{"formula": "TlScF6", "sg": "R-3", "case": "P = 5 GPa", "xc": "hybrid DFT (HSE06)", "volume [A^3/atom]": 13.5}
{"formula": "TiAg", "sg": "Pmma", "case": "+2.4% biaxial strain in the (010) plane", "xc": "DFT (PBEsol)", "magnetic moment per atom [μB/atom]": 0.00}
{"formula": "anatase titanium dioxide", "sg": "I4_1/amd", "case": "(100) plane strained biaxially by -2%", "experiment": "unstrained TiO2 (anatase, I41/amd): smallest direct gap = 3.5 eV", "xc": "hybrid DFT (HSE06)", "calculated lowest direct bandgap [eV]": 3.990}
{"formula": "SnGe5Si2", "sg": "Cmm2", "case": "(001) plane strained biaxially by +1.5%", "xc": "DFT (LDA)", "volume [A^3/atom]": 23.6}
{"formula": "sodium yttrium oxide (NaYO2)", "sg": "P6_3/mmc", "case": "+2% [11-20] uniaxial strain", "xc": "PET-OMat-S (machine-learned potential)", "strain energy [meV atom⁻¹]": 3.231, "σ (uniaxial, tension positive) [GPa]": 3.587}
{"formula": "Be3Zn2S5", "sg": "R3m", "xc": "DFT (PBEsol)", "volume [A^3/atom]": 16.2}
{"formula": "SrZrPd2", "sg": "P4/mmm", "xc": "SevenNet-l3i5 (machine-learned potential)", "heat of formation [eV/atom]": -0.58}
{"formula": "NbNiPd", "sg": "I4mm", "xc": "DFT (r2SCAN)", "volume [A^3/atom]": 14.5}
{"formula": "Y4GaN5", "sg": "Immm", "xc": "mBJ", "calculated lowest direct bandgap [eV]": 1.840}
{"formula": "ScTa5", "sg": "P-62m", "xc": "PET-MAD-S 1.6 (machine-learned potential)", "remark": "without LO-TO splitting", "ω_max(Γ) [1/cm]": 231}
{"formula": "CaGa4P4S", "sg": "R3m", "xc": "PET-MAD-S 1.6 (machine-learned potential)", "volume [A^3/atom]": 22.0}
{"formula": "TiTa2VC3", "sg": "R3m", "xc": "SevenNet-0 (machine-learned potential)", "remark": "doubtful: the cell is unstable against strain in DFT", "Voigt–Reuss–Hill shear modulus [GPa]": 91.81, "E_VRH [GPa]": 236.8, "single-crystal elastic constant C11 [GPa]": 332.6, "single-crystal elastic constant C12 [GPa]": 149.9, "single-crystal elastic constant C13 [GPa]": 123.9, "single-crystal elastic constant C33 [GPa]": 253.2}
{"formula": "MgIn2Se2Te2", "sg": "P1", "xc": "DFT (PBEsol)", "m_e* [m₀]": 0.13}
{"formula": "CaGa2", "sg": "P6_3/mmc", "xc": "DFT (r2SCAN)", "volume [A^3/atom]": 21.0}
{"formula": "La2PtAl3", "sg": "R-3m", "case": "at 1 GPa", "xc": "r2SCAN+SOC", "D(E) averaged from about 0.2 eV below to about 0.2 eV above E_F [states/eV per atom]": 0.500}
{"formula": "Ti2TaNb3", "sg": "Cmmm", "xc": "vdW-DF-C09", "heat of formation [eV/atom]": 0.04}
{"formula": "hexagonal Fe3Sn", "case": "-1% [1-100] uniaxial strain", "experiment": "unstrained Fe3Sn (P63/mmc): saturation moment per atom = 1.7 μB (single crystal, 2 K, SQUID magnetometry)", "xc": "hybrid DFT (HSE06)", "magnetic moment per atom [μB/atom]": 2.16}
{"formula": "Hg3CdSSe3", "sg": "R3m", "xc": "SevenNet-l3i5 (machine-learned potential)", "volume [A^3/atom]": 23.7}
{"formula": "Ga2Al2As3Sb", "sg": "Cmm2", "case": "+2% [010] uniaxial strain", "xc": "hybrid DFT (HSE06)", "longest Sb–X distance (X = first-shell neighbor) [Å]": 2.620, "mean ε_trans [%]": -0.468}
{"formula": "HfPtNiCu", "sg": "Pmmm", "xc": "DFT (r2SCAN)", "density ρ [g cm⁻³]": 14.32, "mean nearest-neighbour (NN) spacing [Å]": 2.677, "lattice parameter along the a axis [Å]": 3.783, "cell length b [Å]": 3.790, "c-axis lattice parameter [Å]": 4.009, "mean bond length between the Hf site and its 12 nearest neighbours [Å]": 2.731}
{"formula": "Hf2TaRu", "sg": "P4/mmm", "xc": "OFR2", "D(E) averaged from about 0.2 eV below to about 0.2 eV above E_F [states/eV per atom]": 0.874, "⟨v_F⟩ [10⁵ m/s]": 4.381}
{"formula": "Heusler FeCo2Ge", "case": "under uniaxial strain of +1.6% in the [111] direction, other dimensions fixed", "xc": "hybrid DFT (HSE06)", "remark": "without LO-TO splitting", "ω_max(Γ) [1/cm]": 247}
{"formula": "MgPt2Ni", "sg": "Cmmm", "xc": "hybrid DFT (HSE06)", "remark": "without LO-TO splitting", "ω_max(Γ) [1/cm]": 313}
{"formula": "Sb3PS2Se4", "sg": "Cm", "xc": "HSE06+D3(BJ)", "remark": "doubtful: the cell and its end members may not have kept one structure", "formation energy referenced to the C2/m phases of P2SSe2 and Sb2SSe2 [meV atom⁻¹]": 23.37}